DFT results

When K₃Cd₂ZnF₉ (P3̄m1) is calculated with r²SCAN, the electrons per atom (filled shells, F 2p) is 5.8 and the band centre from the valence band top (filled shells, F 2p) is -2.45 eV.

When Mg3CrAu12 (P4/mmm) is calculated with r²SCAN, the nearest neighbours (Au–Au) is 2.89 Å, the nearest neighbours (Cr–Au) is 2.89 Å and the nearest neighbours (Mg–Au) is 2.89 Å.

We ran r²SCAN on Cu₂AgSn (Fm3̄m) and found that its unscreened plasma energy of free electrons is 7.49 eV, its lowest plasmon is 12.76 eV, its sunlight absorbed by an opaque piece is 32 %, its daylight through a 10 nm film is 17 % and its mean interband ε2 from 800 to 2500 nm is 15.

When C₁₁H₁₁NO₅Zn (P1̄) is calculated with r2SCAN+rVV10 shifted to the HSE06 gap, the onset of direct absorption at 1 per μm is 4.52 eV, the calculated onset above band gap is 0.07 eV, the onset of direct absorption at 10 per μm is 4.96 eV, the direct absorption at 589 nm is 0.00 per μm and the efficiency of an ideal solar cell 0.5 μm thick by direct absorption is 0.0 %.

We ran r²SCAN on Sc₈CP₃Se₃ (R3̄m) and found that its shear modulus is 59.2 GPa, its Young's modulus is 144 GPa, its Poisson ratio is 0.21, its density is 3.88 g/cm³, its hydrostatic bulk modulus is 83.9 GPa and its universal anisotropy index is 0.28.

We ran GW (G0W0@r2SCAN) on Zn3P2S8 (P-4n2) and found that its calculated band gap is 4.12 eV. When it is measured, the band gap is 3.12 eV (optical).

When Cs6VCl8 (Fm-3m) is calculated with r2SCAN+U+rVV10, the energy above hull is 86 meV/atom and the density is 3.07 g/cm³.

We ran r²SCAN on Na₂BaV₂O₇ (R32) and found that its electrons per atom (filled shells, Ba 5p) is 6.0, its band centre from the valence band top (filled shells, Ba 5p) is -9.77 eV, its electrons per atom (filled shells, V 3d) is 3.0, its band centre from the valence band top (filled shells, V 3d) is -2.58 eV, its electrons per atom (filled shells, O 2p) is 4.9 and its band centre from the valence band top (filled shells, O 2p) is -1.52 eV.

When Y₃Sn₄ (Cmcm) is calculated with r²SCAN, the elastic constant (C44) is 37.5 GPa, the elastic constant (C55) is 53.5 GPa and the elastic constant (C66) is 42.9 GPa.

When Ba₂LuAg₅S₆ (C2/m) is calculated with r²SCAN, the mean Bader charge (Ag) is 0.34 e, the mean Bader charge (Ba) is 1.48 e, the mean Bader charge (Lu) is 2.01 e and the mean Bader charge (S) is -1.12 e.

When MgZr4Co2In4 (P2/m) is calculated with r²SCAN, the site moments (Mg) is 0.05 μB.

When Rb₂PbBr₃Cl (Immm) is calculated with HSE, the calculated least direct gap is 2.87 eV, the calculated band gap with spin-orbit coupling is 2.04 eV and the calculated least direct gap with spin-orbit coupling is 2.04 eV.

When Tl₃PaI₂Br₆ (C2/m) is calculated with r2SCAN+rVV10, the calculated least direct gap with spin-orbit coupling is 0.44 eV.

We ran r²SCAN on La4Mg5Ge6 (Cmc21) and found that its states at the Fermi level is 0.083 per eV per atom.

We ran r²SCAN on Ir-193 Moessbauer spectrometry of La₂Ir₄AuSn₃ (P4̄m2) and found that its mean isomer shift against Ir metal is -0.23 mm/s.

When Sr₂La₃Co₄FeO₁₅ (R3m) is calculated with r2SCAN+U, the log moment slope with log volume is 0.81 and the hydrostatic bulk modulus is 177 GPa.

When CdH2SCl2 (Cmc21) is calculated with r2SCAN+rVV10, the field gradient Vzz (S) is -13.8 ×10²¹ V/m², the field gradient's asymmetry (S) is 0.89, the quadrupole coupling size (S) is 23.1 MHz, the highest NQR line (S) is 13.0 MHz, the field gradient Vzz (Cl) is -8.12 ×10²¹ V/m² and the field gradient's asymmetry (Cl) is 0.30.

We ran r2SCAN+U+rVV10 shifted to the HSE06 gap on CsTiSnCl6 (C2) and found that its refractive index at long wavelengths is 1.82, its electronic permittivity is 3.33, its refractive index at 589 nm is 1.88, its birefringence at long wavelengths is 0.124, its birefringence at 589 nm is 0.167 and its Abbe number is 15.

When LaPd₂Ga₃ (P6/mmm) is calculated with r²SCAN, the volume is 18.3 Å³/atom. Experimentally, LaPd2Ga3 (P6/mmm) has a volume of 18.29 Å³/atom (diffraction).

When La₂ScPd₂ (P4/mbm) is calculated with r²SCAN, the states at the Fermi level is 1.12 per eV per atom.

When In₂Te₃ (indium(III) telluride) (C2/m) is calculated with r2SCAN+rVV10, the energy above hull is 89 meV/atom, the cohesive energy is 2.89 eV/atom, the density is 5.73 g/cm³ and the formation energy with spin-orbit coupling is -0.328 eV/atom. Experiment gives In2Te3 (F-43m) a cohesive energy of 2.72 eV per atom (heats of formation), a density of 5.8 g/cm³ and a formation enthalpy of -191.7 kJ/mol.

When Ti₂PtN (R3̄m) is calculated with r²SCAN, the electrons per atom (filled shells, Ti 3d) is 2.7, the band centre from the Fermi level (filled shells, Ti 3d) is -2.84 eV, the electrons per atom (filled shells, Pt 5d) is 8.9, the band centre from the Fermi level (filled shells, Pt 5d) is -3.81 eV, the electrons per atom (filled shells, N 2p) is 4.1 and the band centre from the Fermi level (filled shells, N 2p) is -5.71 eV.

We ran r²SCAN on Sc4Ag3In (R-3m) and found that its electrons per atom (filled shells, In 5p) is 3.0 and its band centre from the Fermi level (filled shells, In 5p) is -2.23 eV.

When La7Rh4Ir (Cm) is calculated with r²SCAN, the mean Bader basin volume (La) is 25.1 Å³, the mean Bader basin volume (Rh) is 31.5 Å³ and the mean Bader basin volume (Ir) is 32.4 Å³.